At the PBE level, rhombohedral gallium monosulfide (R3m) ([0001] axis strained uniaxially by +3.6%) shows a mean electron mass of 0.47 electron masses.
According to PBE+D3, MgZnO2 (P3m1) (+1.5% biaxial strain in the (0001) plane) has an energy relative to the unstrained cell of 2.688 meV/atom and a mean in-plane stress, positive in tension of 2.711 GPa.
According to LDA, trigonal YBiTe2 (P3m1) (under +1.8% shear between [1-100] and [0001]) (remark: doubtful) has a density of states within about 0.4 eV of the Fermi level of 0.491 states/eV per atom.
At the r2SCAN level, triclinic Cu2NiI6O18 (P-1) shows a calculated gap between filled and empty bands at the mesh's k-points, which can be wider than the band gap (0 if under 0.1 eV) of 0.00 eV.
According to r²SCAN+rVV10, rhombohedral BaAl2HfO6 (R32) has a calculated smallest direct gap of 3.819 eV.
According to HSE06@PBE, CuPt-ordered GaAlAs2 (R3m) has a calculated band gap of 1.38 eV.
According to PET-OMat-S (machine-learned potential), orthorhombic ZrTa2WC4 (Cmmm) ((010) biaxial strain, ε = +3%) has a volume of 11.9 Å³ per atom.
In the lab, GeSe (Fm-3m) shows a = 5.73 Å (high-temperature cubic B1). In the lab, GeSe (orthorhombic, Pnma) shows a density of 5.6 g/cm³ (298 K). At the PBEsol level, rock salt germanium(II) selenide (Fm-3m) shows a density of 5.850 g/cm³, a mean distance to the nearest neighbour of 2.781 Å, a lattice constant a of 5.563 Å and a mean distance from the Ge site to its 6 nearest neighbours of 2.781 Å.
At the SevenNet-0 (machine-learned potential) level, delafossite YCuO2 (R-3m) (+0.5% uniaxial strain along [0001]) shows a lowest optical phonon at the zone centre (negative if imaginary) of 118.5 cm⁻¹.
In the lab, Sn (I41/amd) shows a volume of 27.06 Å³/atom (298 K, diffraction). According to LDA, hexagonal diamond elemental tin has a volume of 33.5 Å³ per atom.
According to PW91, hexagonal InScO3 (P63/mmc) has a volume of 13.3 Å³ per atom.
At the PBEsol level, hexagonal Ti4CrAlN2 (P-6m2) ([0001] axis strained uniaxially by -0.5%) shows a lattice constant a of 2.937 Å, a lattice constant c of 13.35 Å, a density of 4.970 g/cm³, a mean distance to the nearest neighbour of 2.231 Å, a shortest distance from Cr to its first shell of neighbours of 2.701 Å and a longest distance from Cr to its first shell of neighbours of 2.937 Å.
At the PBEsol level, NaPSe2 (C2/m) (remark: doubtful: it includes the strain energy of another functional's geometry) shows an energy of formation of -0.45 eV per atom.
At the vdW-DF-cx level, WVS2Se2 (P3m1) (+2% biaxial strain in the (0001) plane, other dimensions held) shows a density of states within about 0.2 eV of the Fermi level of 0.271 states/eV per atom, a spin polarisation near the Fermi level of -54.65 % and a largest spin moment on one atom of 0.857 μB.
At the r2SCAN level, Sn3GeO8 (Pmmm) shows a lattice constant a of 3.133 Å, a lattice constant b of 6.596 Å, a lattice constant c of 6.663 Å, a density of 6.715 g/cm³ and a mean distance to the nearest neighbour of 1.991 Å.
At the PBEsol level, hexagonal barium dichloride (-3% [0001] uniaxial strain, lateral dimensions fixed) shows a lowest optical phonon at the zone centre (negative if imaginary) of 52.01 cm⁻¹ and a mean electronic relative permittivity of 3.460.